DFT results

PBE+D3(BJ) predicts that Cu7Zn (P2/m, No. 10) has a total density of states (TDOS) at E_F of 0.295 states/eV per atom.

PBE predicts that Sr2RhO4 (I4/mmm) (at 3 GPa) has a volume change of -2.261 %.

PBEsol predicts that TaNbP2 (Imm2, No. 44) (+1% biaxial strain in the (100) plane) (remark: without LO-TO splitting) has a highest-frequency Γ mode without LO–TO splitting of 393 cm^-1.

PBEsol gives defect chalcopyrite CdGa2S4 (+3% uniaxial strain along [100]) a calculated band gap E_g of 2.02 eV. As measured, unstrained CdGa2S4 (I-4) has a band gap of 3.44 eV (single crystal, photoelectric measurements).

PBEsol gives MgHgTe10 (C2/m) (at 4 GPa) a longest Mg–neighbour distance in the first coordination sphere of 2.889 Å and a volume change of -10.64 %.

LDA predicts that Ti2VS2Se4 (P3m1, No. 156) (remark: doubtful: it includes the strain energy of another functional's geometry) has an E_form of -1.09 eV/atom.

HSE06@PBE gives Ga2AlPAs2 (Pm) (+2% biaxial strain in the (001) plane) a calculated direct band gap of 1.681 eV.

LAK predicts that Ru2IrNi (P2/m, No. 10) (at 20 GPa) has a DOS within ~0.2 eV of E_F of 1.093 states/eV per atom and a ⟨v_F⟩ of 4.283 10⁵ m/s.

r2SCAN gives MgTiS3 (P1) a calculated direct band gap of 0.409 eV.

PBEsol predicts that m-HfO2 (remark: doubtful: it includes the strain energy of another functional's geometry) has an E_form of -3.67 eV/atom. Experimentally, it has a formation enthalpy of -1117.6 kJ/mol (monoclinic, 298 K, combustion calorimetry).

PBEsol gives Be2YNbSi2 (P-3m1, No. 164) (+2% biaxial strain in the (0001) plane) a DOS within ~0.2 eV of E_F of 0.217 states/eV per atom, a strain energy E_s of 10.19 meV per atom and a ⟨σ_∥⟩ (tension positive) of 5.540 GPa.

r2SCAN gives Ta2Nb3C2N3 (Amm2, No. 38) (+3.6% biaxial strain in the (001) plane) a DOS within ~0.2 eV of E_F of 0.511 states/eV per atom, a strain energy E_s of 58.97 meV per atom and a ⟨σ_∥⟩ (tension positive) of 22.55 GPa.

PBEsol gives GeSi5N8 (R-3m, No. 166) an E_form of -0.93 eV/atom.

r2SCAN gives Ba2ZrTiO6 (P4/mmm) a calculated band gap E_g of 2.23 eV. Experimentally, Ba2ZrTiO6 (alloy, Pm-3m) has a band gap of 3.3 eV (diffuse reflectance).

optB88-vdW predicts that 2H-SiC (P63mc) (remark: without LO-TO splitting) has a highest-frequency Γ mode without LO–TO splitting of 816 cm^-1. Experiment gives SiC (3C (zinc blende), F-43m) a highest zone-centre phonon of 797.5 cm⁻¹ (292 K, FTIR reflectance).

rev-vdW-DF2 gives TaPtSe4 (P2/m, No. 10) an E_form of -0.47 eV/atom.

PBEsol predicts that Ti2SnO (Cmmm, No. 65) has a unit-cell edge length a of 5.483 Å, a b-axis length of 7.632 Å, a c-axis lattice parameter of 2.930 Å, a ρ of 6.241 g/cm^3 and a mean nearest-neighbour distance of 2.193 Å.

LDA gives TiNbN2 (Pmm2) a DOS within ~0.2 eV of E_F of 0.617 states/eV per atom and a ⟨v_F⟩ of 2.796 10⁵ m/s.

r2SCAN predicts that ScAlN2 (C2/m, No. 12) has an atomic volume of 9.9 Å^3/atom.

rigid-ion Morse (force field) predicts that BaCaTi2O6 (P4/mmm, No. 123) (-1.2% biaxial strain in the (110) plane) has a strain energy E_s of 3.981 meV per atom and a ⟨σ_∥⟩ (tension positive) of -4.454 GPa.

SCAN predicts that KAu5 (P6/mmm, No. 191) has a DOS within ~0.2 eV of E_F of 0.207 states/eV per atom.

SevenNet-0 (machine-learned potential) gives Mn6SiSnC2 (P4/mmm, No. 123) an E_form of -0.16 eV/atom.

r2SCAN gives In2AlP2As (P3m1) a Voigt–Reuss–Hill shear modulus of 37.16 GPa, a Young's modulus (Voigt–Reuss–Hill average) of 94.88 GPa, an elastic stiffness c11 of 126.2 GPa, an elastic stiffness c12 of 45.36 GPa and an elastic stiffness c13 of 38.27 GPa.

PBEsol predicts that NbNiAl2 (I-4m2, No. 119) has an E_form of -0.27 eV/atom.